orthorhombic HfTaPt4 in Cmmm / TM / density of states within about 0.4 eV of the Fermi level 0.395 states/eV per atom
post-perovskite CaSnO3 / DFT-LDA / volume 11.7 Å³ per atom [expt.: CaSnO3 (Pm-3m): volume 10.97 Å³/atom (diffraction)]
tetragonal chalcocite (Cu2S) / DFT (PBEsol) / lowest optical phonon at the zone centre (negative if imaginary) 53.09 cm⁻¹ / mean lattice thermal conductivity at 300 K 1.420 W/(m K) / lattice thermal conductivity across the c axis at 300 K 1.528 W/(m K) / lattice thermal conductivity along the c axis at 300 K 1.204 W/(m K) / mean lattice thermal conductivity at 300 K with a single isotope of each element 1.423 W/(m K) [expt.: Cu2S (phase not stated): thermal conductivity 0.00418 W/(cm K) (293.2 K), thermal conductivity 0.00418 W/(cm K) (293.2 K, electrical conductivity 370 S/cm)]
monoclinic Cd2Ge2P3Sb in C2 / DFT (PBEsol) / energy of formation -0.03 eV per atom